We ran DFT-r2SCAN on NbAgIn2 in P4/mmm and found that its average volume per atom is 19 Å³ per atom.
As measured, unstrained SiC (27-layer polytype, R3m) has a volume of 10.34 Å³/atom (diffraction). We ran DFT-r2SCAN on 27R-SiC in R3m (+0.8% biaxial strain in the (0001) plane) and found that its average volume per atom is 10 Å³ per atom.
Experimentally, BaAg2 (Imma) has a volume of 28.16 Å³/atom (diffraction). When BaAg2 in P6/mmm is calculated with DFT-PBEsol, the average volume per atom is 28 Å³ per atom.
We ran MACE-MPA-0 (machine-learned potential) on MgLa3Y2 in P4/mmm (-1.5% uniaxial strain along [110]) and found that its average volume per atom is 34 Å³ per atom.
We ran DFT-r2SCAN on Au2HPS4 in P1 (+2% biaxial strain in the (001) plane) and found that its average volume per atom is 25 Å³ per atom.
We ran r²SCAN+rVV10+SOC on FeGa2Si in P63/mmc (-1.2% biaxial strain in the (0001) plane) and found that its average volume per atom is 13 Å³ per atom.
We ran BEEF-vdW on In3Al2AsSb4 in R3m (-1% biaxial strain in the (0001) plane) and found that its average volume per atom is 33 Å³ per atom.
When TiRuC in Pmn21 is calculated with BEEF-vdW, the average volume per atom is 12 Å³ per atom.
We ran DFT-HSE06 on Tl2SiSe3 in P-1 (-1.6% biaxial strain in the (001) plane) and found that its average volume per atom is 31 Å³ per atom.
When V2TaWGe8 in P-1 is calculated with DFT-PBEsol, the average volume per atom is 15 Å³ per atom.
When Ca4AsSe2Cl in I4/mmm is calculated with MACE-MPA-0 (machine-learned potential), the average volume per atom is 27 Å³ per atom.
When Y4SbAs3 in Pm-3m is calculated with DFT-PBEsol, the average volume per atom is 25 Å³ per atom.
When Hf2TaTi3N6 in R32 is calculated with DFT-r2SCAN, the average volume per atom is 10 Å³ per atom.
We ran PBEsol+D3 on F in Fmmm and found that its average volume per atom is 15 Å³ per atom.
We ran DFT-r2SCAN on Zr4Te3Se in I4mm and found that its average volume per atom is 25 Å³ per atom.
We ran DFT-HSE06 on Nb6C2ON3 in Cm (+1.2% biaxial strain in the (001) plane) and found that its average volume per atom is 12 Å³ per atom.
In experiments on AuZn (Pm-3m), the volume is 16.23 Å³/atom (diffraction). We ran rev-vdW-DF2 on AuZn in P-6m2 and found that its average volume per atom is 19 Å³ per atom.
We ran DFT-PBEsol on Sc2SbAs in R-3m and found that its average volume per atom is 22 Å³ per atom.
We ran DFT-r2SCAN on Mg2CdZnSe4 in Cm (+1.6% biaxial strain in the (001) plane) and found that its average volume per atom is 26 Å³ per atom.
We ran DFT-PBEsol on CsKCd2AsP in C2/m and found that its average volume per atom is 30 Å³ per atom.
We ran BEEF-vdW on La4Pt2CuAg5 in Fmm2 and found that its average volume per atom is 25 Å³ per atom.
We ran DFT-PBEsol on rhombohedral double perovskite Ba2BiTaO6 (-1% biaxial strain in the (10-10) plane) and found that its average volume per atom is 15 Å³ per atom.
When OsGa3 in P42/mnm (-2.4% biaxial strain in the (001) plane) is calculated with DFT-PBEsol, the average volume per atom is 17 Å³ per atom.
When TaAs2 in P6422 is calculated with DFT-r2SCAN, the average volume per atom is 17 Å³ per atom.